First-principles data

Task: estimate the SevenNet-0 (machine-learned potential) result for Fe3Ni4Ga (P4/mmm).
Answer: lowest q = 0 optical phonon frequency ν_opt (minus sign if imaginary) 119.1 1/cm

Task: estimate the MS-B86bl result for Ti3FeAl4 (P4/mmm).
Answer: computed E_gap 0.0 eV

Task: estimate the r²SCAN result for PdNiGe (P4/nmm) (+1.5% axial strain along [110] at fixed cross-section).
Answer: lowest q = 0 optical phonon frequency ν_opt (minus sign if imaginary) 93.55 1/cm

Task: estimate the GGA-PBEsol result for Zr3Sn (P6_3/mmc).
Answer: volume 22 Å3/atom
As measured, Zr3Sn (Pm-3n) has a volume of 22.31 Å³/atom (diffraction).

Q: What does rVV10 give for GeSe2 (R-3m)?
A: The computed E_gap is 0.0 eV.
Experiment gives GeSe2 (amorphous) an optical gap of 2.2 eV (optical absorption).

Task: estimate the r²SCAN result for Cu3Pt (Pmm2).
Answer: electron-phonon coupling parameter 0.145 and electronic MFP λ_e (T = 300 K) 28.07 nm

Task: estimate the TASK result for SrSi2 (P4332).
Answer: computed E_gap 0.2 eV
In the lab, SrSi2 (P4332) shows a band gap of 0.04 eV (SrSi2 type, thermal gap from carrier density at 180-300 K, Hall carrier density).

Task: estimate the PET-OMAD-S (machine-learned potential) result for Mg4YSc3Ir2 (Amm2) (-0.75% (010) biaxial strain).
Answer: volume 21 Å3/atom

Task: estimate the rigid-ion Morse (force field) result for ZrTi2O6 (Cm) (remark: doubtful).
Answer: volume 12 Å3/atom

Q: What does WC give for La5Ta2O12 (C2/m) (remark: doubtful: a missing or small moment may come from starting with too little spin, or none)?
A: The electronic DOS in a window of about ±0.4 eV centered on the Fermi energy is 0.100 states/eV per atom.

Q: What does GGA-PBEsol give for ordered Cs0.5K0.5H (R3m)?
A: The bulk elastic modulus is 12 GPa.

Task: estimate the r²SCAN result for Hf3CP2 (Immm).
Answer: lowest q = 0 optical phonon frequency ν_opt (minus sign if imaginary) 89.94 1/cm